First-principles data

Task: estimate the r2SCAN result for Cr3NiSb4 (space group #42).
Answer: largest atomic moment 3.16 μB, magnetisation 0.00 T, size of the spin polarisation at Fermi level 0.0 % and lead of parallel spins over the best other order -119 meV per magnetic atom

Q: What does r²SCAN+rVV10 give for Ni2Ga2S5 (space group #164)?
A: The largest atomic moment is 1.32 μB, the magnetisation is 0.00 T and the lead of parallel spins over the best other order is -192 meV per magnetic atom.

Task: estimate the PBE result for CaLaCrO4 (space group #39).
Answer: largest atomic moment 2.17 μB, magnetisation 0.00 T and lead of parallel spins over the best other order -141 meV per magnetic atom

Q: What does PBE give for YFe3Co2 (space group #191)?
A: The largest atomic moment is 2.49 μB, the magnetisation is 1.35 T, the size of the spin polarisation at Fermi level is 64 % and the lead of parallel spins over the best other order is 93 meV per magnetic atom.

Q: What does PBE+U give for LiFe2F7 (space group #15)?
A: The largest atomic moment is 3.99 μB, the magnetisation is 0.00 T and the lead of parallel spins over the best other order is -148 meV per magnetic atom.

Task: estimate the r2SCAN result for Pt2CoGa (space group P4/mmm).
Answer: largest atomic moment 2.09 μB, magnetisation 0.00 T, size of the spin polarisation at Fermi level 0.0 % and lead of parallel spins over the best other order -230.7 meV per magnetic atom

Q: What does r2SCAN give for TaFeSi (space group P-62m)?
A: The largest atomic moment is 2.11 μB, the magnetisation is 0.00 T, the size of the spin polarisation at Fermi level is 0.0 % and the lead of parallel spins over the best other order is -85 meV per magnetic atom.

Q: What does r²SCAN+rVV10 give for Ba2Mn2Bi2O (space group #194)?
A: The largest atomic moment is 3.67 μB, the magnetisation is 0.00 T and the lead of parallel spins over the best other order is -94 meV per magnetic atom.

Task: estimate the r2SCAN result for Fe6As2P (space group #38).
Answer: largest atomic moment 2.88 μB, magnetisation 0.00 T, size of the spin polarisation at Fermi level 0.0 % and lead of parallel spins over the best other order -43 meV per magnetic atom

Q: What does r2SCAN give for Ba2Cu3O6 (space group #47)?
A: The largest atomic moment is 0.26 μB, the magnetisation is 0.07 T, the size of the spin polarisation at Fermi level is 99 % and the lead of parallel spins over the best other order is 2 meV per magnetic atom.

Q: What does r2SCAN give for Ba2AgWO6 (space group #87)?
A: The largest atomic moment is 0.41 μB, the magnetisation is 0.00 T and the lead of parallel spins over the best other order is -8.4 meV per magnetic atom.

Task: estimate the r²SCAN+U result for MgCoO2 (space group R-3m).
Answer: largest atomic moment 2.62 μB, magnetisation 0.00 T and lead of parallel spins over the best other order -2 meV per magnetic atom

Q: What does r²SCAN+U+rVV10 give for rubidium ferrite (space group #46)?
A: The largest atomic moment is 3.66 μB, the magnetisation is 0.00 T and the lead of parallel spins over the best other order is -342.5 meV per magnetic atom.
In the lab, RbFeO2 (Pbca) shows an ordered moment of 3.925 μB (for Fe, neutron powder diffraction).

Task: estimate the r2SCAN result for MnFe3SiN5 (space group Cc).
Answer: largest atomic moment 3.60 μB and magnetisation 0.00 T

Q: What does r2SCAN give for SrV2Sb2 (space group #139)?
A: The largest atomic moment is 2.05 μB, the magnetisation is 0.00 T, the size of the spin polarisation at Fermi level is 0.0 % and the lead of parallel spins over the best other order is -235 meV per magnetic atom.

Task: estimate the r2SCAN result for Mn4PdAu (space group #123).
Answer: largest atomic moment 3.98 μB, magnetisation 0.00 T, size of the spin polarisation at Fermi level 0.0 % and lead of parallel spins over the best other order -333.5 meV per magnetic atom

Task: estimate the r2SCAN result for Li2ReO3 (space group #123).
Answer: largest atomic moment 1.20 μB, magnetisation 0.00 T and lead of parallel spins over the best other order -378 meV per magnetic atom

Task: estimate the r2SCAN result for YMn4Cu4Al4 (space group #139).
Answer: largest atomic moment 3.73 μB, magnetisation 0.00 T, size of the spin polarisation at Fermi level 0.0 % and lead of parallel spins over the best other order -161.2 meV per magnetic atom

Q: What does PBEsol give for MnPtO4 (space group #109)?
A: The largest atomic moment is 2.14 μB, the magnetisation is 0.00 T, the size of the spin polarisation at Fermi level is 0.0 % and the lead of parallel spins over the best other order is -63 meV per magnetic atom.

Task: estimate the r²SCAN+rVV10 result for CsMnSb2 (space group #139).
Answer: largest atomic moment 4.05 μB, magnetisation 0.00 T, size of the spin polarisation at Fermi level 0.0 % and lead of parallel spins over the best other order -144 meV per magnetic atom

Task: estimate the r²SCAN+U result for Li5Cr9O14 (space group #6) (remark: the magnetic order is undecided).
Answer: largest atomic moment 2.97 μB, magnetisation 0.13 T, size of the spin polarisation at Fermi level 22 % and lead of parallel spins over the best other order -96 meV per magnetic atom

Q: What does r²SCAN+U give for K4GeV7O20 (space group Pc) (remark: the magnetic order is undecided)?
A: The largest atomic moment is 0.79 μB, the magnetisation is 0.05 T and the lead of parallel spins over the best other order is 0.0 meV per magnetic atom.

Task: estimate the r2SCAN result for CoGeSe3 (space group #132).
Answer: largest atomic moment 2.23 μB, magnetisation 0.00 T and lead of parallel spins over the best other order -138 meV per magnetic atom

Q: What does r2SCAN give for LiNiCo3O8 (space group #166) (remark: the magnetic order is undecided)?
A: The largest atomic moment is 0.52 μB, the magnetisation is 0.00 T, the size of the spin polarisation at Fermi level is 0.0 % and the lead of parallel spins over the best other order is -1 meV per magnetic atom.